Computed values

PBE run on Ba2ZrTiO6 (space group Fm-3m), +0.5% strain applied along the [110] axis finished: average volume per atom = 14.0 Å3/atom
LDA run on AlH3 (space group R-3c), (0001)-plane biaxial strain: -2.4% finished: average volume per atom = 7.5 Å3/atom; vs lab value: unstrained AlH3 (Pnnm): volume = 9.52 Å³/atom (293 K, diffraction)
LDA run on MnBr2 (space group C2/m) finished: largest on-site spin moment = 4.738 μ_B; vs lab value: MnBr2 (trigonal, P-3m1): ordered moment = 5 μB (for Mn, 1.35 K)
PBE+D3(BJ) run on zincblende InN, (001)-plane biaxial strain: -1% finished: average volume per atom = 15.9 Å3/atom; vs lab value: unstrained InN (P63mc): volume = 15.39 Å³/atom (diffraction)
LDA run on In2Ga3AlP6 (space group Cm) (remark: doubtful: it includes the strain energy of another functional's geometry) finished: E_f = -0.13 eV/atom
PBE run on Na2NiAs2 (space group Cmcm) finished: DOS within ~0.2 eV of E_F = 0.221 states/eV per atom
PBE+D3 run on MgHgZn3Te5 (space group R3m) finished: theoretical band gap = 0.54 eV
PBE run on MnCrO2 (space group I4_1/amd) finished: average volume per atom = 11.9 Å3/atom
PBEsol run on ZrPtSe3Te, two-dimensional structure, in-plane ε_xx = ε_yy = +1% (remark: doubtful) finished: DOS within ~0.2 eV of E_F = 0.234 states/eV per atom
PET-MAD-S 1.6 (machine-learned potential) run on CdHg3Zn2O6 (space group P3m1), at 12 GPa finished: average volume per atom = 13.6 Å3/atom
PBE run on Al2O3 (space group R3m) finished: relative total energy (C2/m phase taken as zero) = 80.10 meV atom⁻¹
WC run on EuSrAsI (space group R3m), +6.75% shear strain between [1-100] and [0001] finished: magnetic moment per atom = 1.75 Bohr magnetons per atom
SCAN run on CoFeN2 (space group P-4m2), +1.6% biaxial strain in the (001) plane finished: DOS within ~0.2 eV of E_F = 0.632 states/eV per atom, avg. Fermi velocity v_F = 3.235 10⁵ m/s
PBEsol run on SnSi5Ge6 (space group P-4m2) finished: theoretical minimum direct energy gap = 0.219 eV
GFN1-xTB (tight binding) run on ordered Sn0.25Si0.75 (space group Fmm2), [100]–[001] shear strain: +1.8% finished: E(ε) − E(0) = 0.645 meV atom⁻¹, shear stress τ = 0.453 GPa
HSEsol run on KCuZrS3 (space group Cmcm) finished: theoretical band gap = 1.48 eV; vs lab value: band gap = 1.4 eV (powder, diffuse reflectance)
PBEsol run on GeSi3O8 (space group Cmmm) finished: low-frequency dielectric constant = 11.5
PBEsol run on ScZnAlO4 (space group R3m) finished: bulk modulus K = 168 GPa
PBE run on Co2Ni3Cu2 (space group R3m) finished: DOS within ~0.2 eV of E_F = 1.035 states/eV per atom, spin polarization around the Fermi energy = -65.94 %, largest on-site spin moment = 1.774 μ_B
GFN1-xTB (tight binding) run on Sn3Si4Ge7 (space group R3m), (0001)-plane biaxial strain: +1.5% finished: average volume per atom = 25.5 Å3/atom
SevenNet-l3i5 (machine-learned potential) run on Fe2IrGa (space group Fm-3m) finished: average volume per atom = 13.6 Å3/atom
PBEsol run on VO2 (space group P4_2/mnm), at the lattice parameters of SnO2 finished: average distance from each atom to its closest neighbor = 2.035 Å, mean distance between the vanadium site and the 6 closest atoms = 2.064 Å
PBEsol run on Co6PtNi (space group P-6m2), [0001] axis strained by +1.6%, remaining dimensions unchanged finished: DOS within ~0.2 eV of E_F = 0.708 states/eV per atom, spin polarization around the Fermi energy = -54.72 %, largest on-site spin moment = 1.698 μ_B, stress along the uniaxial loading direction (positive for tension) = 6.829 GPa
PBEsol run on BaNi2As2 (space group C2/m), (001)-plane biaxial strain: -0.8% finished: theoretical band gap = 0.00 eV; vs lab value: unstrained BaNi2As2 (C2/m): band gap = 0 eV (a metal, no gap)
PBE run on NiAg (space group R-3m), +1.5% strain applied along the [0001] axis finished: average volume per atom = 14.5 Å3/atom
WC run on BiSbSe3 (space group Cc), (100)-plane biaxial strain: +2% finished: theoretical minimum direct energy gap = 0.361 eV
HSE06@PBE run on Ag2TaNbO6 (space group C2), at the lattice parameters of Na2TaNbO6 finished: theoretical minimum direct energy gap = 3.991 eV
PET-OMat-S (machine-learned potential) run on CoPtSi4 (space group R-3m) (remark: without LO-TO splitting) finished: ω_max(Γ) = 388 cm⁻¹
PBE run on Ni2TlAl (space group P4/mmm) finished: crystal density = 9.924 g/cm³, average distance from each atom to its closest neighbor = 2.667 Å, cell length a = 4.288 Å, c-axis lattice parameter = 3.173 Å, mean distance between the thallium site and the 8 closest atoms = 2.667 Å
PBE run on Cr3GeO8 (space group Pmmm), at the lattice parameters of Cr3SiO8 finished: average distance from each atom to its closest neighbor = 1.881 Å, mean distance between the germanium site and the 6 closest atoms = 1.883 Å
HSEsol run on In2S3, two-dimensional structure, at the lattice parameters of Sb2S3 finished: theoretical band gap = 2.58 eV
LDA run on MoVS4 (space group P-6m2) (remark: doubtful) finished: average volume per atom = 16.3 Å3/atom